First-principles data

We ran HSE06@PBE on Sr2GaTaO6 (space group I4/m) (+1% biaxial strain in the (001) plane, other dimensions held) and found that its calculated minimum direct energy gap is 5.865 eV. When HfZr2TiSi4 (space group Pm) (ε_biax = -2% in the (001) plane) is calculated with DFT (r2SCAN), the lattice parameter a is 6.724 Å, the lattice parameter b is 3.672 Å, the c lattice constant is 10.55 Å, the density is 6.644 g cm⁻³, the average nearest-neighbour interatomic distance is 2.527 Å and the shortest Zr–neighbor distance in the first coordination shell is 2.648 Å. We ran MACE-MPA-0 (machine-learned potential) on CdZn3S4 (space group P3m1) (remark: without LO-TO splitting) and found that its highest optical phonon frequency at Γ is 318 cm-1. We ran GFN1-xTB (tight binding) on SnGe7 (space group R3) and found that its DOS within ~0.2 eV of EF is 0.348 states/eV per atom. We ran DFT (r2SCAN) on Na2TaNbO6 (space group P4mm) and found that its formation energy is -2.84 eV per atom. When Cd4Mg2S5Te (space group P3m1) is calculated with DFT (r2SCAN) (remark: doubtful: it includes the strain energy of another functional's geometry), the formation energy is -0.97 eV per atom. When InAlPSb (space group Pmm2) is calculated with DFT-PBE, the lattice parameter a is 4.245 Å, the lattice parameter b is 4.315 Å, the c lattice constant is 6.073 Å, the density is 4.397 g cm⁻³, the average nearest-neighbour interatomic distance is 2.547 Å and the shortest Sb–neighbor distance in the first coordination shell is 2.655 Å. When a two-dimensional structure of MoReS4 (under an in-plane biaxial strain of -1.5%) is calculated with DFT (LDA), the DOS within ~0.2 eV of EF is 0.450 states/eV per atom, the strain energy is 5.123 meV per atom and the average in-plane stress (tensile positive) is -2.107 N/m. We ran DFT-PBE on Ti2Co3Al3 (space group P-4m2) (ε_biax = -0.75% in the (001) plane) and found that its volume per atom is 13.2 Å3/atom. When Na3TaNb2O9 (space group P-3m1) (ε_biax = +2% in the (0001) plane) is calculated with DFT-PBE, the volume per atom is 12.8 Å3/atom. We ran DFT-PBEsol on K4HI3 (space group P4/mmm) and found that its single-crystal elastic constant C13 is 3.59 GPa, its single-crystal elastic constant C33 is 29.67 GPa and its single-crystal elastic constant C44 is 3.84 GPa. We ran MACE-MPA-0 (machine-learned potential) on CoAgSn2 (space group Pmn21) and found that its G_VRH is 18.94 GPa and its VRH-averaged elastic modulus E is 51.84 GPa. When HfVN2 (space group P-3m1) is calculated with PET-OMat-S (machine-learned potential), the volume per atom is 10.7 Å3/atom. When K3TaO8 (space group I-42m) is calculated with DFT (LDA), the volume per atom is 13.7 Å3/atom. In the lab, LaCrGe3 (P63/mmc) shows a saturation moment per atom of 0.24 μB (hexagonal, magnetization). When LaCrGe3 (space group P63/mmc) is calculated with DFT-PBEsol, the net magnetic moment μ is 0.26 μB/atom. We ran DFT (r2SCAN) on aluminium diboride (AlB2) (space group P6/mmm) (ε_biax = -1.5% in the (0001) plane) and found that its DOS within ~0.2 eV of EF is 0.116 states/eV per atom, its strain energy is 8.749 meV per atom and its mean in-plane normal stress in the tension-positive convention is -10.64 GPa. When a sheet of WSSe is calculated with AM05 (remark: without LO-TO splitting), the highest optical phonon frequency at Γ is 417 cm-1. When Cd7ZnS8 (space group P3m1) is calculated with DFT-PBEsol, the formation energy is -0.63 eV per atom. When BaAl4 (space group I4/mmm) ((001) plane strained biaxially by +4.5%, remaining dimensions unchanged) is calculated with DFT-PBE, the DOS within ~0.2 eV of EF is 0.321 states/eV per atom. We ran PET-MAD-S 1.6 (machine-learned potential) on ZnCdSeTe (space group P3m1) and found that its single-crystal elastic constant C44 is 13.31 GPa, its VRH Poisson's ratio is 0.328, its polycrystalline P-wave velocity is 3.574 km/s, its transverse sound velocity vt of the polycrystalline aggregate is 1.807 km/s and its θD^el is 197.1 K. When In3GaSb4 (space group Cm) (ε_biax = -0.5% in the (001) plane) is calculated with DFT-PBE, the volume per atom is 34.7 Å3/atom. We ran DFT-PBEsol on TiVSi4 (space group F222) (P = 6 GPa) and found that its calculated bandgap is 0.00 eV. We ran MACE-MPA-0 (machine-learned potential) on Eu2MgO3 (space group Immm) (-2.4% biaxial strain in the (010) plane, other dimensions held) and found that its strain energy is 14.77 meV per atom and its mean in-plane normal stress in the tension-positive convention is -7.541 GPa. We ran DFT-PBEsol on MgHfSi (space group P63/mmc) and found that its single-crystal elastic constant C33 is 192.3 GPa, its single-crystal elastic constant C44 is 75.78 GPa, its VRH Poisson's ratio is 0.278, its polycrystalline P-wave velocity is 4.984 km/s, its transverse sound velocity vt of the polycrystalline aggregate is 2.763 km/s and its θD^el is 354.1 K.